1. 413 MAX phase AlN3Ti4: GGA-PBEsol lattice constant a 2.965 Å, lattice constant c 23.25 Å [measured: a = 2.988 Å (powder, X-ray diffraction)]
2. MnNi5PdPt (P4/mmm, no. 123): r²SCAN lattice constant a 3.713 Å, lattice constant c 7.088 Å, density 11.04 g/cm³, mean distance to the nearest neighbour 2.537 Å, mean distance from Mn to its 12 nearest neighbours 2.547 Å
3. Ga3LaNi (I4mm, no. 107), yttrium at the lanthanum position, 1 out of 5: r²SCAN lattice constant a 4.257 Å, lattice constant c 10.18 Å, mean distance from the doped site to its 17 nearest neighbours 3.280 Å, change in volume per atom -1.488 %
4. BaGaPd2 (R-3m, no. 166): r²SCAN lattice constant a 4.419 Å, lattice constant c 16.77 Å, density 7.377 g/cm³, mean distance to the nearest neighbour 2.773 Å, shortest distance between two atoms 2.599 Å
5. Sb3Sc2Y, (100) film, roughly 8 Å in thickness, corresponding to a {110} face of the cubic parent: GGA-PBEsol lattice constant a 4.191 Å, lattice constant b 17.70 Å, mean distance to the nearest neighbour 2.895 Å, height between the outermost atoms 6.766 Å
6. CaIrSn3 (I4mm, no. 107): r²SCAN lattice constant a 4.767 Å, lattice constant c 11.06 Å
7. Al6Ir5 (C2/m, no. 12): r²SCAN lattice constant a 7.216 Å, lattice constant b 12.68 Å, lattice constant c 4.232 Å
8. Co6Ni7Cu (P3m1): GGA-PBEsol lattice constant a 2.455 Å, lattice constant c 28.04 Å
9. C3GaNb2Ti2 (P63/mmc, no. 194), zirconium at the titanium position, x_Zr = 25%: r²SCAN lattice constant a 3.152 Å, lattice constant c 23.79 Å, mean distance from the doped site to its 3 nearest neighbours 2.250 Å, change in volume per atom 2.924 %
10. FeMo3Nb4 (Pmmm, no. 47), chromium at the molybdenum position (14-fold site), 1 out of 12: GGA-PBEsol lattice constant a 3.157 Å, lattice constant b 4.455 Å, lattice constant c 8.876 Å, mean distance from the doped site to its 14 nearest neighbours 2.886 Å, change in volume per atom -0.772 %
11. trigonal LiNbO3, germanium at the lithium position, 1 out of 8: r²SCAN lattice constant a 5.226 Å, lattice constant c 13.85 Å, mean distance from the doped site to its 6 nearest neighbours 2.245 Å, change in volume per atom 3.252 %
12. ordered GaTe0.5S0.5, sheet: r²SCAN lattice constant a 3.870 Å, lattice constant b 6.621 Å, height between the outermost atoms 5.176 Å
13. NiO (R-3m), V substituting for Ni, 1 in 26: GGA-PBEsol lattice constant a 2.925 Å, lattice constant c 7.118 Å, mean distance from the doped site to its 6 nearest neighbours 2.030 Å, change in volume per atom 0.572 %
14. MnPdNi (P-6m2): r²SCAN lattice constant a 4.176 Å, lattice constant c 2.666 Å, density 9.073 g/cm³, mean distance to the nearest neighbour 2.496 Å, mean distance from Mn to its 11 nearest neighbours 2.645 Å
15. CdMgO6Sn4 (Cm, no. 8): r²SCAN+D3(BJ) lattice constant a 9.854 Å, lattice constant b 5.417 Å, lattice constant c 8.270 Å
16. Ag2CdGeS4 (Pmn21), Mo substituting for Ag, 1 in 8: r²SCAN lattice constant a 7.821 Å, lattice constant b 6.974 Å, lattice constant c 6.767 Å, mean distance from the doped site to its 4 nearest neighbours 2.315 Å, change in volume per atom 0.246 %
17. alpha-B (R-3m), Ni substituting for B (7-fold site), 1 in 48: r²SCAN lattice constant a 4.956 Å, lattice constant c 12.51 Å, mean distance from the doped site to its 7 nearest neighbours 2.015 Å, change in volume per atom 1.471 %
18. Mg6RhIn2 (P31m): r²SCAN lattice constant a 8.111 Å, lattice constant c 3.267 Å
19. Se2W3 (I4/mmm, no. 139): r²SCAN+rVV10 lattice constant a 3.182 Å, lattice constant c 17.74 Å, density 13.12 g/cm³, mean distance to the nearest neighbour 2.671 Å, mean distance from Se to its 4 nearest neighbours 2.655 Å
20. Ag5AuIn2 (Pbam, no. 55): r²SCAN lattice constant a 5.949 Å, lattice constant b 11.94 Å, lattice constant c 4.135 Å
21. CrFeCo4Al2 (R-3m): GGA-PBEsol lattice constant a 3.984 Å, lattice constant c 19.50 Å
22. CrNb2TaW4 (C2/m, no. 12): r²SCAN lattice constant a 7.788 Å, lattice constant b 4.507 Å, lattice constant c 7.767 Å, density 14.91 g/cm³, mean distance to the nearest neighbour 2.664 Å, mean distance from Nb to its 14 nearest neighbours 2.961 Å
23. orthorhombic N2SiZn (Pna21, no. 33), sulfur at the nitrogen position (site 2 of 2), 1 out of 16: r²SCAN lattice constant a 5.339 Å, lattice constant b 6.359 Å, lattice constant c 5.101 Å, mean distance from the doped site to its 2 nearest neighbours 2.165 Å, change in volume per atom 5.329 %
24. BCo2 (I4/mcm, no. 140), phosphorus at the boron position, 1 out of 8: r²SCAN lattice constant a 4.961 Å, lattice constant c 4.311 Å, mean distance from the doped site to its 10 nearest neighbours 2.203 Å, change in volume per atom 2.851 %
25. rock-salt CTa, indium at the tantalum position, 1 out of 27: r²SCAN lattice constant a 4.473 Å, mean distance from the doped site to its 6 nearest neighbours 2.297 Å, change in volume per atom 0.718 %
26. CuFeO3SSr2 (P4/nmm, no. 129): r²SCAN lattice constant a 3.900 Å, lattice constant c 15.61 Å, density 5.240 g/cm³, mean distance to the nearest neighbour 2.194 Å, shortest distance between two atoms 1.896 Å [measured: a = 3.902, c = 15.644 Å (300 K, synchrotron powder X-ray diffraction)]
27. InGa2AlP4 (P1): r²SCAN lattice constant a 3.918 Å, lattice constant b 6.935 Å, lattice constant c 13.61 Å
28. AgTi2 (I4/mmm, no. 139), copper at the silver position, 1 out of 9: r²SCAN lattice constant a 2.938 Å, lattice constant c 11.74 Å, mean distance from the doped site to its 12 nearest neighbours 2.878 Å, change in volume per atom -1.139 %
29. CrMoN4Ta2 (P-6m2, no. 187), copper at the chromium position, 1 out of 4: r²SCAN lattice constant a 2.902 Å, lattice constant c 11.25 Å, mean distance from the doped site to its 6 nearest neighbours 2.228 Å, change in volume per atom 3.705 %
30. ScRhTe (F-43m), Ru substituting for Rh, 1 in 8: r²SCAN lattice constant a 6.276 Å, mean distance from the doped site to its 8 nearest neighbours 2.700 Å, change in volume per atom 0.003 %
31. BaSr2Zn (C2/m, no. 12), magnesium at the zinc position, 1 out of 8: r²SCAN lattice constant a 8.214 Å, lattice constant b 8.218 Å, lattice constant c 11.39 Å, mean distance from the doped site to its 8 nearest neighbours 3.583 Å, change in volume per atom 1.320 %
32. AlMgPt (Pnma, no. 62): r²SCAN lattice constant a 6.444 Å, lattice constant b 4.024 Å, lattice constant c 7.769 Å